HSE06+D3(BJ) run on β-plumbous oxide, nanosheet, 2-layer finished: electron affinity = 2.02 eV
revPBE+D3(BJ) run on ordered Sn0.25Ge0.75(11-20) surface (R3m), 8.5 Å film with H-terminated surfaces finished: electron affinity = 3.73 eV
LDA run on gamma-copper monochloride(110) surface, 7.7-Å-thick slab (remark: doubtful: the cells may differ in a second way, such as a distortion that only some of them made, so their differences needn't come from the stated change) finished: electron affinity = 3.88 eV
GGA-PBEsol run on ordered Hf0.5Ti0.5O2(001) surface (C2/m), 12.9-Å-thick slab finished: electron affinity = 3.59 eV
HSEsol run on MnPtS2Se2, nanosheet finished: electron affinity = 5.44 eV
GGA-PBEsol run on zircon-type hafnium(IV) silicate(110) surface, 9.3-Å-thick slab finished: electron affinity = 3.43 eV
HSE06 run on ordered In0.75Ga0.25Se0.375S0.625, nanosheet (remark: doubtful) finished: electron affinity = 3.92 eV
GGA-PBEsol run on AlO6ScY2(11-20) surface (R-3), 10.9-Å-thick slab finished: electron affinity = 2.25 eV
GGA-PBEsol run on WS2, sheet finished: electron affinity = 3.92 eV
HSE06@PBE run on HgTe3Zn2(11-20) surface (P3m1), 6.6-Å-thick slab finished: electron affinity = 3.44 eV
LDA run on ordered Ge0.5Si0.5O2(100) surface (Pmn21), 6.9-Å-thick slab finished: electron affinity = 5.91 eV
r²SCAN+rVV10 run on ordered Hf0.5Zr0.5Se2 (C2/m), nanosheet, 2-layer finished: electron affinity = 5.20 eV
GGA-PBEsol run on calcium metavanadate (CaV2O6) (C2/m), (110)-oriented surface, 6.9-Å-thick slab finished: electron affinity = 4.67 eV
PBEsol+D3 run on monoclinic indium digermanate(110) surface, 5.3-Å-thick slab finished: electron affinity = 5.85 eV
HSE06 run on Sb2SnTe4 (R-3m), nanosheet, 2-layer finished: electron affinity = 4.30 eV
GGA-PBEsol run on titanium(IV) oxide-II(010) surface, 5.5-Å-thick slab finished: electron affinity = 4.61 eV [measured: TiO2 (rutile, P42/mnm): electron affinity 4 eV]
GGA-PBE run on potassium aluminium molybdate (KAlMo2O8) (P-3m1), (10-10)-oriented surface, 4.9-Å-thick slab finished: electron affinity = 5.86 eV
GGA-PBEsol run on tellurium (Te), (10-11) slab, thickness ≈ 10 Å, S substituted for the outermost Te finished: electron affinity = 5.08 eV
HSE06@PBE run on Be2Na2O3(001) surface (P21/c), 12.3-Å-thick slab finished: electron affinity = 1.37 eV
HSE06@PBE run on gallium monophosphide (GaP), (110)-oriented surface, 5.8-Å-thick slab finished: electron affinity = 4.82 eV [measured: electron affinity 3.74 eV ((110) face, photoemission ionisation energy less the band gap)]
TPSS run on AlBN2(010) surface (Pmc21), 15.0-Å-thick slab finished: electron affinity = 3.04 eV
r²SCAN+D4 run on β-dilithium sulfate(100) surface (P21/c), 8.1-Å-thick slab finished: electron affinity = 0.97 eV
GGA-PBE run on ordered Mg2Si0.5Ge0.5(101) surface (P4/mmm), 3.6-Å-thick slab finished: electron affinity = 2.93 eV
GGA-PBEsol run on gallium monoarsenide (GaAs), (110)-oriented surface, 12.2-Å-thick slab finished: electron affinity = 3.96 eV [measured: electron affinity 4.07 eV (single crystal, (110) face, photoelectric threshold minus gap)]